First-principles data

| Compound | Space group | Case | Theory | Remark | Result | lab value |
|---|---|---|---|---|---|---|
| trigonal Gd2CN2O2 | P-3m1, #164 | with the lattice vectors of Ho2CN2O2 | HSE | - | max. atomic spin moment ms 6.837 Bohr magnetons | - |
| monoclinic MgLa2FeO6 | C2/m, #12 | 6 GPa | MS-B86bl | - | max. atomic spin moment ms 1.713 Bohr magnetons | - |
| Mn3WO6 | R-3 | - | GGA-PBEsol | not the ground state | max. atomic spin moment ms 4.270 Bohr magnetons; median energy of optical excitations 2.008 eV | Mn3WO6 (Ni3TeO6-type, R3): ordered moment 4.2 μB (for Mn, 5 K, neutron powder diffraction) |
| orthorhombic CrSCl | Pmmn, #59 | (001) plane strained biaxially by -0.5% | LDA | - | max. atomic spin moment ms 2.706 Bohr magnetons; magnetocrystalline anisotropy K per atom (K > 0 for an easy axis) -0.016 meV/atom; MCA energy density (+ easy axis, − easy plane) -0.130 MJ/m³; orbital moment of the most magnetic element -0.029 Bohr magnetons | - |
| rhombohedral V2CrGaO6 | R3, #146 | - | r²SCAN | - | max. atomic spin moment ms 2.715 Bohr magnetons; median energy of optical excitations 2.987 eV | - |
| cubic Cr4SnS8 | F-43m, #216 | ferromagnetic alignment | GGA-PBEsol | - | max. atomic spin moment ms 2.776 Bohr magnetons; D(E) averaged from about 0.4 eV below to about 0.4 eV above EF 0.316 states/eV per atom; spin polarization near EF 67.12 % | - |
| orthorhombic IrPO2F6 | Cmmm, #65 | - | MS1 | - | max. atomic spin moment ms 1.271 Bohr magnetons | - |
| hexagonal CsFeI3 | P63/mmc, #194 | ferromagnetic (0001) planes stacked antiferromagnetically | WC | - | max. atomic spin moment ms 3.409 Bohr magnetons | - |
| tetragonal NdSb2O4Cl | P4/mmm, #123 | - | r²SCAN | - | max. atomic spin moment ms 2.677 Bohr magnetons | - |
| InCr4NiSe8 | F-43m | +1.5% uniaxial strain along [001] | HSE | doubtful | max. atomic spin moment ms 3.237 Bohr magnetons | - |
| LiCrO2 | C2/m | +1.5% biaxial strain in the (001) plane | SCAN | - | max. atomic spin moment ms 2.769 Bohr magnetons | unstrained LiCrO2 (R-3m): ordered moment 2.68 μB (for Cr, neutron diffraction) |
| trigonal BaMnOsO6 | P312, #149 | -4.5% biaxial (0001) strain at constant perpendicular cell length | HSEsol | - | max. atomic spin moment ms 2.786 Bohr magnetons | - |
| trigonal CaFeTeO6 | P312, #149 | ferromagnetic alignment | r²SCAN | doubtful: the cell isn't fully relaxed | max. atomic spin moment ms 1.818 Bohr magnetons | - |
| monoclinic RbMnPO4 | P21, #4 | - | PBE+U | - | max. atomic spin moment ms 4.610 Bohr magnetons | ordered moment 4.21 μB (for Mn, 2 K, neutron powder diffraction) |
| orthorhombic Li2FeGaF7 | Imma, #74 | - | PBE+U | - | max. atomic spin moment ms 3.780 Bohr magnetons | - |
| cubic CdVF6 | Fm-3m, #225 | magnetic ordering: ferromagnetic | B1WC | - | max. atomic spin moment ms 0.971 Bohr magnetons | - |
| tetragonal MgRh2CoC | P4/mmm, #123 | - | HSE | - | max. atomic spin moment ms 2.062 Bohr magnetons | - |
| tetragonal CaMnSb2 | P4/nmm, #129 | - | HSE | - | max. atomic spin moment ms 4.300 Bohr magnetons | - |
| cubic Gd2Mn2O7 | Fd-3m, #227 | - | PBE+U | - | max. atomic spin moment ms 6.840 Bohr magnetons | - |
| hexagonal NpBr3 | P63/m, #176 | (0001) plane strained biaxially by +2.4% | r²SCAN | - | max. atomic spin moment ms 3.975 Bohr magnetons; strain energy 2.761 meV/atom; mean biaxial stress (tension positive) 0.631 GPa | - |
| hexagonal Ba3Mn2O3S4 | P63, #173 | - | HSE | - | max. atomic spin moment ms 4.085 Bohr magnetons | - |
| rhombohedral ScCr2AlO6 | R3, #146 | - | PBEsol+SOC | - | max. atomic spin moment ms 2.800 Bohr magnetons; largest orbital moment magnitude on any atom 0.029 Bohr magnetons | - |
| cubic Ba2CrNbO6 | Fm-3m, #225 | -1.6% [111] uniaxial strain | PBEsol+SOC | not the ground state | max. atomic spin moment ms 2.617 Bohr magnetons; largest orbital moment magnitude on any atom 0.037 Bohr magnetons | - |
| tetragonal Mn2InAl | P4/mmm, #123 | - | optB86b-vdW | doubtful: the cells may differ in a second way, such as a distortion that only some of them made, so their differences needn't come from the stated change | max. atomic spin moment ms 2.452 Bohr magnetons | - |